r²SCAN gives In2Ga2As3Sb in P3m1 (under 1.5 GPa pressure) a volume of 27 Å³/atom.
r2SCAN+D3(BJ) gives MgHg4S4Se in R3m ((0001) biaxial strain, ε = +0.8%) a volume of 26 Å³/atom.
PBEsol gives Zr2P2O in C2/m a volume of 18 Å³/atom.
r²SCAN predicts that IrB in P-6m2 has a volume of 11 Å³/atom.
r²SCAN gives Hg5S2Se2Te in R3m a volume of 29 Å³/atom.
Experiment gives CuAlS2 (I-42d) at ambient pressure a volume of 18.57 Å³/atom (diffraction). MS-B86bl gives CuAu-ordered CuAlS2 (under 9 GPa pressure) a volume of 17 Å³/atom.
r²SCAN gives Sr2RuGa in R3m (at 4.5 GPa) a volume of 29 Å³/atom.
PET-MAD-S 1.6 (machine-learned potential) predicts that FrNa4Br5 in Immm has a volume of 32 Å³/atom.
As measured, unstrained TaCo3 (Pm-3m) has a volume of 12.36 Å³/atom (diffraction). HSE06 gives L12 TaCo3 ((001) biaxial strain, ε = +1.5%) a volume of 12 Å³/atom.
EAM (force field) gives Ni3Cu2Pt in C2/m a volume of 11 Å³/atom.
r²SCAN predicts that LaYTl2Te3S in Pm has a volume of 35 Å³/atom.
Measurements on CdV2O4 (Fd-3m) find a volume of 11.74 Å³/atom (diffraction). PET-OMat-S (machine-learned potential) gives CdV2O4 in Fd-3m (remark: not the ground state) a volume of 12 Å³/atom.
PET-OMat-S+D3(BJ) (machine-learned potential) gives K2ZrCl2I4 in C2/m a volume of 36 Å³/atom.
PET-MAD-S 1.6+D3(BJ) (machine-learned potential) gives HfZrS2Se2 in Cm (+2% uniaxial strain along [010]) a volume of 24 Å³/atom.
HSE06 gives Ge5Si2C in Cmm2 (under 16 GPa pressure) a volume of 17 Å³/atom.
mBEEF predicts that MgTiZnGa in Pmmm has a volume of 16 Å³/atom.
r²SCAN gives NaScTe2 in P63/mmc a volume of 29 Å³/atom.
SCAN predicts that Ni2AuAl in P4/mmm has a volume of 12 Å³/atom.
HSEsol predicts that ZrAl2 in P6/mmm (under uniaxial strain of -3% in the [1-100] direction) has a volume of 17 Å³/atom.
BEEF-vdW predicts that Sc2HfCu in P4/mmm (+0.5% uniaxial strain along [001]) has a volume of 20 Å³/atom.
r2SCAN+D3(BJ) predicts that ZrSe2Cl2 in C2/m has a volume of 25 Å³/atom.
PET-MAD-S 1.6 (machine-learned potential) gives SrScF5 in P-1 a volume of 15 Å³/atom.
PBEsol gives La3Zn2Ge in Cmmm a volume of 25 Å³/atom.
LDA gives TaIr2Ni in P4/mmm a volume of 14 Å³/atom.
HISS predicts that Cu2CdSnSeTe3 in Cm has a volume of 29 Å³/atom.
rev-vdW-DF2 predicts that AlBN2 in Pm (-0.75% biaxial strain in the (100) plane) has a volume of 9 Å³/atom.
r²SCAN gives Pb2Zn2S3Se in R3m a volume of 27 Å³/atom.
r2SCAN+D3(BJ) gives ZrTiS6 in Pm a volume of 20 Å³/atom.
N12 gives LaAuO2 in R-3m a volume of 19 Å³/atom.
PBEsol predicts that LaTi2PdIr in I4mm has a volume of 20 Å³/atom.
PBEsol predicts that Sr2PdCuP2 in P-6m2 has a volume of 21 Å³/atom.
SevenNet-l3i5 (machine-learned potential) predicts that VNb2Rh3 in P4/mmm has a volume of 15 Å³/atom.